DFT (PBE) run on La2Sc2PbSi (I4mm, no. 107), fixed La2Sc2GeSi cell finished: density of states within about 0.2 eV of the Fermi level = 1.238 states/eV per atom
CHGNet 0.3.0 (machine-learned potential) run on Fe2PBi (P-6m2, no. 187), external pressure of 2.5 GPa finished: volume = 15.6 Å³/atom
vdW-DF-C09 run on ScCu2InO4 (P2/m) finished: volume = 13.3 Å³/atom
DFT (PBEsol) run on α-Ti (P63/mmc, no. 194), (0001) in-plane biaxial strain of +0.8% finished: lowest optical phonon at the zone centre (negative if imaginary) = 129.3 cm⁻¹
DFT (PBE) run on MgZnO2 (R-3m, no. 166), (0001) in-plane biaxial strain of +2%, no out-of-plane cell relaxation finished: mean distance to the nearest neighbour = 2.166 Å, shortest distance from Zn to its first shell of neighbours = 2.187 Å, longest distance from Zn to its first shell of neighbours = 2.197 Å
SCAN run on W2SSe3, nanosheet, ΔL/L_0 = +3% along the in-plane direction orthogonal to a shortest lattice vector, other dimensions clamped finished: computed band gap = 1.49 eV
SCAN run on CuAlCr4S8 (F-43m), at 8 GPa finished: largest spin moment on one atom = 2.903 μB [measured: CuAlCr4S8 (F-43m) at ambient pressure: ordered moment = 2.2 μB (for Cr, 2 K, powder neutron diffraction)]
DFT (LDA) run on WNbTe4 (P-6m2, no. 187) finished: density of states within about 0.2 eV of the Fermi level = 0.574 states/eV per atom
PET-OMat-S+D3(BJ) (machine-learned potential) run on Ge3SiO8 (P2, no. 3), +4.5% [001]/[010] shear strain finished: energy relative to the unstrained cell = 7.771 meV/atom, shear stress = 6.153 GPa
DFT (PBE) run on Hf2TiMoSi4 (Pmmm), at 4 GPa finished: volume = 15.6 Å³/atom
revTPSS run on hexagonal CsMgCl3 (P63/mmc), -3% biaxial strain in the (0001) plane finished: energy relative to the unstrained cell = 6.279 meV/atom, mean in-plane stress, positive in tension = -1.145 GPa
rev-vdW-DF2 run on Pb2SiC (P-6m2) (remark: doubtful: it relaxed to a cell whose proportions differ from the given one's by over 8%) finished: density of states within about 0.2 eV of the Fermi level = 0.774 states/eV per atom, mean Fermi velocity = 3.894 10⁵ m/s
DFT (PBEsol) run on ScGaInAlO6 (Cm, no. 8), uniaxial ε_[010] = +1.6%, ε_⊥ = 0 (remark: doubtful) finished: hole mass (harmonic mean over directions) = 1.984 m_e
DFT (PBEsol) run on Pb2SbBr (P3m1, no. 156) finished: computed smallest direct gap = 0.640 eV
EAM (force field) run on CsCl-type AlNi (remark: without LO-TO splitting) finished: highest zone-center phonon = 274 cm-1
PET-OMat-S (machine-learned potential) run on Ga5P3As2 (R3m) finished: lowest optical phonon at the zone centre (negative if imaginary) = 46.54 cm⁻¹
r2SCAN+rVV10 run on GaBP2 (P-3m1, no. 164), fixed AlBP2 cell finished: density of states within about 0.2 eV of the Fermi level = 0.281 states/eV per atom
DFT (PBEsol) run on TiSiC2 (P3m1, no. 156), (0001) in-plane biaxial strain of +0.8% finished: energy relative to the unstrained cell = 1.454 meV/atom, mean in-plane stress, positive in tension = 2.734 GPa
MACE-MPA-0 (machine-learned potential) run on Hf4AgZnAl6 (C2/m, no. 12) finished: formation energy = -0.40 eV/atom
DFT (PBEsol) run on Na2NbOsO6 (R-3, no. 148) finished: formation energy = -1.97 eV/atom
SevenNet-0 (machine-learned potential) run on Ni3Fe (R-3m) finished: volume = 10.9 Å³/atom [measured: Ni3Fe (Pm-3m): volume = 11.14 Å³/atom (diffraction)]
revPBE run on WTiV2O8 (P2/m, no. 10), external pressure of 8 GPa finished: density of states within about 0.4 eV of the Fermi level = 0.445 states/eV per atom, spin polarisation near the Fermi level = 77.83 %, largest spin moment on one atom = 1.324 μB
DFT (r2SCAN) run on ReMoO6 (P4mm, no. 99) finished: volume = 13.6 Å³/atom
GFN1-xTB (tight binding) run on SiGe (Pmma, no. 51), (010) in-plane biaxial strain of +1% (remark: without LO-TO splitting) finished: highest zone-center phonon = 417 cm-1 [measured: Si0.5Ge0.5 (diamond-type random alloy, Fd-3m): highest zone-centre phonon = 490 cm⁻¹ (film, 300 K, Raman scattering)]